Calculated properties

Compound, Space group, Case, Theory, Result, measured
FeNbF6, Fm-3m, -, DFT (PBEsol), DOS near EF (about ±0.2 eV) 0.603 states/eV per atom; spin polarization ratio near the Fermi energy -100 %; modulus of rigidity (Hill average) 28.80 GPa; aggregate Young's modulus Y (VRH) 77.72 GPa; second-order elastic constant C11 183.2 GPa; second-order elastic constant C12 37.55 GPa, -
BaPdP, No. 187, -, AM05, DOS near EF (about ±0.2 eV) 0.561 states/eV per atom; mean Fermi velocity ⟨vF⟩ 4.782 10⁵ m/s, -
HfTaN, No. 31, in the HfZrN lattice, DFT-LDA, DOS near EF (about ±0.2 eV) 0.507 states/eV per atom, -
LuRhAu₂, No. 123, -, PBEsol+SOC, DOS near EF (about ±0.2 eV) 0.147 states/eV per atom, -
LaCoAl₆, No. 123, -, DFT-LDA, DOS near EF (about ±0.2 eV) 0.412 states/eV per atom, -
Heusler TaCo₂Al, -, uniaxial strain ε = -2.25% along [110], TPSS, DOS near EF (about ±0.2 eV) 0.239 states/eV per atom; mean Fermi velocity ⟨vF⟩ 4.179 10⁵ m/s; spin polarization ratio near the Fermi energy 97.46 %; maximum local spin moment 1.026 Bohr magnetons, unstrained TaCo2Al (Fm-3m): ordered moment = 0.75 μB (for Co)
Sc6Sn2C, Fm-3m, on the lattice of Sc6Sn2O, HSE12, DOS near EF (about ±0.2 eV) 0.767 states/eV per atom, -
ZnSiAs2, R3m, "+2% biaxial strain in the (11-20) plane, other dimensions held", SCAN, DOS near EF (about ±0.2 eV) 0.115 states/eV per atom, -
SrNiGe₃, No. 107, -, vdW-DF3-opt2, DOS near EF (about ±0.2 eV) 0.352 states/eV per atom, -
niobium phosphide, No. 62, in the WP lattice, HSE06 hybrid DFT, DOS near EF (about ±0.2 eV) 0.233 states/eV per atom, -
tungsten tetraboride, No. 194, -, TM, DOS near EF (about ±0.2 eV) 0.106 states/eV per atom, -
In₃AlN₂SbP, No. 8, -, optB88-vdW, DOS near EF (about ±0.2 eV) 0.110 states/eV per atom, -
Ti₂NiSi₂, No. 127, -, r2SCAN+rVV10, DOS near EF (about ±0.2 eV) 0.525 states/eV per atom, -
A15 Nb₃Sb, -, -, DFT (PBEsol), DOS near EF (about ±0.2 eV) 0.593 states/eV per atom, -
VRu₂Zn, No. 123, -, HSE06 hybrid DFT, DOS near EF (about ±0.2 eV) 0.439 states/eV per atom; mean Fermi velocity ⟨vF⟩ 4.850 10⁵ m/s, -
TaTiMo₂P₄, No. 25, -, HSE06 hybrid DFT, DOS near EF (about ±0.2 eV) 0.253 states/eV per atom; modulus of rigidity (Hill average) 141.8 GPa; aggregate Young's modulus Y (VRH) 348.0 GPa; isotropic Poisson ratio (VRH) 0.228; isotropic aggregate VP 7.217 km/s; transverse sound velocity vt of the polycrystalline aggregate 4.286 km/s, -